- triclinic Fe2O8Sr3V [P1]: r2SCAN magnetic moment per atom 0.28 Bohr magnetons per atom
- FeNbAs2Cl2 [P-6m2], +2% biaxial strain in the (0001) plane: LDA magnetic moment per atom 0.07 Bohr magnetons per atom
- rhombohedral Fe3O6S [R3], P = 15 GPa: r2SCAN magnetic moment per atom 0.40 Bohr magnetons per atom
- Co2AgF6 [P42/mnm]: PBE+U magnetic moment per atom 0.78 Bohr magnetons per atom
- double perovskite Ba2O6OsZn: PBEsol magnetic moment per atom 0.20 Bohr magnetons per atom
- RbCuCoF5 [Imma]: r2SCAN magnetic moment per atom 0.39 Bohr magnetons per atom
- pyrochlore Mn2O7Y2, (110)-plane biaxial strain: -1%: PBEsol magnetic moment per atom 0.55 Bohr magnetons per atom; vs experimental value: unstrained Mn2O7Y2 (Fd-3m): saturation moment per atom = 0.4818 μB (powder, 5 K, magnetization versus field)
- MgCrO3 [Pm-3m], on the lattice of MgVO3: PBEsol magnetic moment per atom 0.39 Bohr magnetons per atom
- rhombohedral Be3Ti [R-3m], uniaxial [11-20] strain of +0.8%: PBEsol magnetic moment per atom 0.17 Bohr magnetons per atom
- monoclinic FeNaO2 [C2/m], uniaxial [001] strain of +2%: r2SCAN magnetic moment per atom 0.00 Bohr magnetons per atom; vs experimental value: unstrained FeNaO2 (R-3m): saturation moment per atom = 1.25 μB (in a saturating field, pulsed-field magnetization to 25 T)
- monoclinic N4Ti2VZr [C2/m]: LDA magnetic moment per atom 0.08 Bohr magnetons per atom
- trigonal SSeV [P3m1]: r2SCAN (remark: doubtful) magnetic moment per atom 0.30 Bohr magnetons per atom
- orthorhombic Fe2Mn2N [Cmmm], uniaxial [001] strain of -1.5%: LDA magnetic moment per atom 1.65 Bohr magnetons per atom
- tetragonal CePb2S6W [P4/mmm]: LDA (remark: doubtful) magnetic moment per atom 0.00 Bohr magnetons per atom
- orthorhombic AgO6V2Y [Pmn21]: PBE+U magnetic moment per atom 0.00 Bohr magnetons per atom
- magnetite (Fe3O4) [Fd-3m]: r2SCAN magnetic moment per atom 0.57 Bohr magnetons per atom; vs experimental value: saturation moment per atom = 0.586 μB (inverse spinel, low temperature)
- TiV2NbO8 [Cmmm], +2.4% biaxial strain in the (100) plane, other dimensions held: r2SCAN magnetic moment per atom 0.25 Bohr magnetons per atom
- 1T-CrSe2: LDA magnetic moment per atom 0.72 Bohr magnetons per atom
- Fe2PtNi [P2/m], +3% uniaxial strain along [010], other dimensions held: LDA magnetic moment per atom 1.59 Bohr magnetons per atom
- CoNiO4, sheet: r2SCAN magnetic moment per atom 0.17 Bohr magnetons per atom
- L10 PtFe [P4/mmm], at 6 GPa: LDA (VWN) magnetic moment per atom 0.00 Bohr magnetons per atom; vs experimental value: PtFe (P4/mmm) at ambient pressure: net moment = 1.7 μB/atom
- monoclinic ordered VTa0.5Nb0.5O4 [C2/m]: LDA magnetic moment per atom 0.30 Bohr magnetons per atom
- monoclinic Li7Mn4O12Rh [C2]: rSCAN magnetic moment per atom 0.58 Bohr magnetons per atom
- tetragonal CoFe3Ni2 [P4/mmm], (001)-plane biaxial strain: +1%: PBE magnetic moment per atom 1.78 Bohr magnetons per atom